At the optB88-vdW level, Mn₂STe (space group P3m1, #156) shows a formation energy from the elements of -0.39 eV/atom.
According to LDA, GaAlO3 (space group I4/mcm) has a formation energy from the elements of -2.32 eV/atom.
According to PBE, HfSiO4 (space group P-4m2) (remark: doubtful) has a formation energy from the elements of -2.52 eV/atom. Experiment gives HfSiO4 (I41/amd) a formation enthalpy of -2050 kJ/mol (powder, 298 K, drop solution calorimetry).
At the WC level, InSbNP (space group P3m1, #156) (remark: doubtful: it includes the strain energy of another functional's geometry) shows a formation energy from the elements of 0.27 eV/atom.